Simulation summary

Calculations on Al4PN3 (No. 215) with AM05 yield a volume per atom of 12.7 A^3/atom.
Calculations on CuVSSe (No. 25) with WC yield a net magnetic moment μ of 0.50 μ_B/atom.
With PET-OMAD-S (machine-learned potential), we obtain for VTiCN (P4/mmm) (-2% uniaxial strain along [001]) a volume per atom of 9.0 A^3/atom.
With r²SCAN, we obtain for wurtzite-derived BeSiN2 a computed bandgap energy of 5.80 eV.
With GLLB-SC, we obtain for a sheet of Mo2SeS3 (+0.8% biaxial strain in its plane) an electron band mass of 0.43 m0.
Calculations on TcN (P63/mmc) with PET-MAD-S 1.6 (machine-learned potential) yield a volume per atom of 9.6 A^3/atom.
Calculations on ZrV5CN5 (P3m1) (+2% biaxial strain in the (0001) plane) with PBE yield a DOS near E_F (about ±0.4 eV) of 0.506 states/eV per atom.
Calculations on CoIr3Sn4 (No. 146) (constrained to the CoNi3Sn4 lattice) with PBEsol yield a computed bandgap energy of 0.00 eV.
Calculations on EuCo2Si2 (No. 139) (ε_biax = -3% in the (001) plane, all other strains zero) with LDA (VWN) yield a net magnetic moment μ of 1.35 μ_B/atom.
Calculations on Mg3Hf2O7 (No. 36) (biaxial ε_∥ = +3%, (001) plane) with r²SCAN yield a volume per atom of 11.6 A^3/atom.
With PBE, we obtain for HfV2O6 (No. 21) (biaxial ε_∥ = -3%, (100) plane) a computed bandgap energy of 0.00 eV.
With PBEsol, we obtain for Sr2Pb2ZrSnTi2O12 (No. 107) (ε_biax = -3% in the (110) plane, all other strains zero) an energy relative to the unstrained structure of 29.52 meV atom⁻¹ and an average of the two in-plane principal stresses (tension taken as positive) of -12.89 GPa.
Calculations on Li2MnF6 (No. 163) (spin-paired calculation) with PBE yield a volume per atom of 10.7 A^3/atom. As measured, Li2MnF6 (P-3m1) has a volume of 10.44 Å³/atom (diffraction).
With PBE, we obtain for TiSn (No. 187) a computed bandgap energy of 0.00 eV.
With PBE+U, we obtain for VNbO2F3 (P-1) a volume per atom of 12.7 A^3/atom.
With PBE, we obtain for Na2VO3 (No. 36) (remark: doubtful: it includes the strain energy of another functional's geometry) a formation energy per atom of -2.09 eV per atom.
With r²SCAN, we obtain for LuAlTa2O8 (No. 3) a formation energy per atom of -3.39 eV per atom.
Calculations on ZnSn5O6 (P4mm) with HSE06@PBE yield a computed bandgap energy of 0.99 eV.
Calculations on Pd4Au3Ag (No. 12) (biaxial ε_∥ = +3%, (100) plane) with PBE yield a volume per atom of 16.9 A^3/atom.
With PBE, we obtain for SrCaO2 (No. 166) a volume per atom of 16.1 A^3/atom.
Calculations on SnCO4 (No. 125) with PBE (remark: doubtful) yield a DOS near E_F (about ±0.4 eV) of 0.082 states/eV per atom.
With LDA, we obtain for LiAg7 (No. 225) (-0.8% strain applied along the [110] axis) a volume per atom of 15.7 A^3/atom.
Calculations on PtSi (No. 198) with PBEsol yield a DOS near E_F (about ±0.2 eV) of 0.235 states/eV per atom.
With PBE, we obtain for Cd2Hg2S3Se (P3m1) (+1% biaxial strain in the (10-10) plane) (remark: without LO-TO splitting) a highest optical phonon frequency at Γ of 266 cm^-1.